First-principles data

DFT-PBE predicts that orthorhombic YCoAl2 (Cmcm) has a volume per atom of 18 Å^3/atom. DFT-PBEsol gives cubic YZrAu2 (Fm-3m) a volume per atom of 21 Å^3/atom. DFT (r2SCAN) gives rhombohedral SrHf4(PO4)6 (R-3) a volume per atom of 15 Å^3/atom. DFT (r2SCAN) gives tetragonal BaNiSn3 (I4mm) a volume per atom of 26 Å^3/atom. DFT (r2SCAN) predicts that tetragonal LiTaWO6 (P42nm) has a volume per atom of 11 Å^3/atom. r2SCAN+rVV10 gives tetragonal Li2PtH4 (P42/mnm) a volume per atom of 9 Å^3/atom. hybrid DFT (HSE06) predicts that CuTlSi2P4 (I-4) has a volume per atom of 20 Å^3/atom. DFT-PBEsol predicts that Sr2PdGa3 (P-6m2) has a volume per atom of 24 Å^3/atom. DFT (r2SCAN) predicts that CaRh2As2 (I4/mmm) has a volume per atom of 18 Å^3/atom. DFT (r2SCAN) gives tetragonal NiGe3P4 (I-42m) a volume per atom of 19 Å^3/atom. DFT (r2SCAN) predicts that Ca4NiBN4 (P4/mmm) has a volume per atom of 15 Å^3/atom. DFT (r2SCAN) gives MgPdAl2 (Fm-3m) a volume per atom of 16 Å^3/atom. r2SCAN+rVV10 gives orthorhombic selenium dioxide (Ama2) a volume per atom of 14 Å^3/atom. Experimentally, SeO2 (P42/mbc) has a volume of 14.75 Å³/atom (286 K, diffraction). DFT (r2SCAN) gives tetragonal Hf3Si2 (P4/mbm) a volume per atom of 18 Å^3/atom. DFT (r2SCAN) predicts that hexagonal YGa2 (P6/mmm) has a volume per atom of 21 Å^3/atom. Experiment gives it a volume of 21.05 Å³/atom (diffraction). optB86b-vdW gives Hg3SiF6 (R-3) a volume per atom of 17 Å^3/atom. r2SCAN+rVV10 predicts that tetragonal In5S2Cl (I4/mcm) has a volume per atom of 26 Å^3/atom. DFT (r2SCAN) predicts that monoclinic RbOH·H2O (Cm) has a volume per atom of 12 Å^3/atom. DFT (r2SCAN) predicts that cubic Ti4ON3 (Pm-3m) has a volume per atom of 10 Å^3/atom. DFT (r2SCAN) predicts that monoclinic LiBeN (P21/c) has a volume per atom of 8 Å^3/atom. When LiBeN (P21/c) is measured, the volume is 8.58 Å³/atom (diffraction). DFT (r2SCAN) predicts that hexagonal Y2ReRu3 (P63/mmc) has a volume per atom of 18 Å^3/atom. r2SCAN+rVV10 gives tetragonal calcium nickel nitride (P42/mmc) a volume per atom of 14 Å^3/atom. In the lab, it shows a volume of 14.98 Å³/atom (diffraction). DFT (r2SCAN) gives cubic gold diantimonide (Pa-3) a volume per atom of 25 Å^3/atom. When it is measured, the volume is 24.60 Å³/atom (diffraction). r2SCAN+rVV10 gives Tl4BaV2O8 (Cm) a volume per atom of 19 Å^3/atom.